{"formula": "ScFePtGa₇", "sg": "I4mm", "xc": "r²SCAN", "ΔH_f [eV/atom]": -0.4}
{"formula": "Li₂Sb", "sg": "P6̄2m", "xc": "GGA-PBEsol", "ΔH_f [eV/atom]": -0.6}
{"formula": "C40 titanium disilicide", "sg": "P6₂22", "xc": "r²SCAN", "ΔH_f [eV/atom]": -0.5, "observed": "TiSi2 (Fddd): formation enthalpy -160 kJ/mol, or -0.554 eV/atom (mass spectrometry)"}
{"formula": "MgPd₂Sn₂", "sg": "Pmmn", "xc": "r²SCAN", "ΔH_f [eV/atom]": -0.6}
{"formula": "CdSnTeO₆", "sg": "P312", "xc": "r²SCAN", "ΔH_f [eV/atom]": -1.4}
{"formula": "GeS", "sg": "Imm2", "xc": "r2SCAN+D4", "ΔH_f [eV/atom]": -0.2, "observed": "GeS (orthorhombic, Pnma): formation enthalpy -69 kJ/mol"}
{"formula": "RbSnBr3", "sg": "R-3", "xc": "r2SCAN+rVV10", "ΔH_f [eV/atom]": -1.3}
{"formula": "TiO(C₂O₄)", "sg": "Imm2", "xc": "r2SCAN+rVV10", "ΔH_f [eV/atom]": -1.9}
{"formula": "YF₃ (yttrium(III) fluoride)", "sg": "Cmcm", "xc": "r²SCAN", "ΔH_f [eV/atom]": -4.5, "observed": "YF3 (Pnma): formation enthalpy -1718.4 kJ/mol, or -4.4525 eV/atom (298 K)"}
{"formula": "Au3Sc2InO6", "sg": "P63/mcm", "xc": "r2SCAN+rVV10", "ΔH_f [eV/atom]": -2.0}
{"formula": "PdGa₅", "sg": "I4/mcm", "xc": "GGA-PBEsol", "ΔH_f [eV/atom]": -0.3}
{"formula": "Er₅Sc₁₁O₂₄", "sg": "P1̄", "xc": "GGA-PBEsol", "ΔH_f [eV/atom]": -3.6}
{"formula": "Li₂AlTeI₃", "sg": "Cm", "xc": "r2SCAN+rVV10", "ΔH_f [eV/atom]": -1.0}
{"formula": "LuThO₃Cl", "sg": "P4/nmm", "xc": "optB86b-vdW", "ΔH_f [eV/atom]": -3.5}
{"formula": "Pt₃Tl₂Pb", "sg": "P6/mmm", "xc": "r2SCAN+rVV10", "ΔH_f [eV/atom]": -0.1}
{"formula": "PaCP", "sg": "P4/nmm", "xc": "r²SCAN", "ΔH_f [eV/atom]": -0.6}
{"formula": "ThAg₂As₂", "sg": "P6₃/mmc", "xc": "HSE", "ΔH_f [eV/atom]": -0.6}
{"formula": "RaGa₂O₄", "sg": "I4̄", "xc": "r²SCAN", "ΔH_f [eV/atom]": -2.3}
{"formula": "rutile-type zirconium(IV) oxide", "xc": "GGA-PBEsol", "ΔH_f [eV/atom]": -3.4, "observed": "ZrO2 (phase not stated): formation enthalpy -260 kcal/mol"}
{"formula": "LuTeI", "sg": "Pmmn", "xc": "HSE06+D3", "ΔH_f [eV/atom]": -1.5}
{"formula": "RbTl₃Br₄", "sg": "Pm3̄m", "xc": "r2SCAN+rVV10", "ΔH_f [eV/atom]": -1.2}
{"formula": "Cs₉Mo₆Re₅O₄₀", "sg": "P1", "xc": "r²SCAN", "ΔH_f [eV/atom]": -2.1}
{"formula": "PdPtCuGa", "sg": "P4/nmm", "xc": "r²SCAN", "ΔH_f [eV/atom]": -0.5}
{"formula": "Mg3Sb", "sg": "I4/mmm", "xc": "r²SCAN", "ΔH_f [eV/atom]": -0.2}
{"formula": "LiLa₃O₂N₂", "sg": "Cm", "xc": "r²SCAN", "ΔH_f [eV/atom]": -2.2}
{"formula": "NaBO2", "sg": "P21", "xc": "r2SCAN+rVV10", "ΔH_f [eV/atom]": -2.4, "observed": "NaBO2 (trigonal, R-3c): formation enthalpy -976 kJ/mol, or -2.53 eV/atom (298 K)"}
{"formula": "PbBi₂CdO₆", "sg": "R3̄", "xc": "vdW-DF3-opt2", "ΔH_f [eV/atom]": -1.2}
{"formula": "Cs₆Sb₂Se₇", "sg": "R3", "xc": "r2SCAN+rVV10", "ΔH_f [eV/atom]": -1.1}
{"formula": "Ba2AuTl", "sg": "P4/mmm", "xc": "r²SCAN", "ΔH_f [eV/atom]": -0.6}
{"formula": "Lu₂BiAs", "sg": "P6₃/mmc", "xc": "r²SCAN", "ΔH_f [eV/atom]": -1.3}
{"formula": "Tc₄C", "sg": "P3̄m1", "xc": "r2SCAN+rVV10", "ΔH_f [eV/atom]": 0.1}
{"formula": "LaScN₂", "sg": "R3̄m", "xc": "r²SCAN", "ΔH_f [eV/atom]": -1.7}